Simulation summary

Compound & Space group & expt. & Method & Remark & Computed band gap [eV] \\
\hline
Ba$_2$ZnSe$_3$ (barium zinc selenide) & Pnma & - & GW (G0W0@HSE06) & - & 3.40 \\
LiGaSnSe4 & I-4 & - & HSE06 & - & 2.30 \\
ThMn2Ge2 & I4/mmm & - & r2SCAN & - & 0.00 \\
pyrochlore Nd$_2$Pt$_2$O$_7$ & - & - & HSE06 & 4f levels left out & 2.67 \\
YAgBi2S5 & C2/m & - & HSE06 & - & 1.33 \\
Nd2MoTe4O14 & P-1 & - & HSE06 & 4f levels left out & 4.30 \\
intermetallic MgAu$_7$Al$_2$ & I4/mmm & - & r2SCAN & - & 0.00 \\
SiSe2 & Ibam & SiSe2 (phase not stated): band gap = 2.4 eV & HSE06 & - & 2.92 \\
pyrite-type MgSe$_2$ & - & - & HSE06 & - & 2.64 \\
CuSbTe & Pbcn & - & HSE06 & - & 0.54 \\
Sn$_5$S$_6$ (tin sulfide) & P$\bar{1}$ & - & HSE06 & - & 1.11 \\
BaSeO4 & Pnma & - & HSE06 & - & 6.16 \\
Cd$_4$MnTe$_5$ (cadmium manganese telluride) & I$\bar{4}$m2 & Cd4MnTe5 (alloy, F-43m): band gap = 1.72 eV (UV-visible-NIR absorption edge) & r2SCAN+rVV10 & - & 1.50 \\
Ca$_2$RuH$_4$ (calcium ruthenium hydride) & Cmcm & - & HSE06 & - & 1.27 \\
LaCd$_3$As$_3$ (lanthanum cadmium arsenide) & P6$_3$/mmc & - & HSE06 & - & 0.93 \\
AlCoF5 & Immm & - & HSE06 & - & 5.19 \\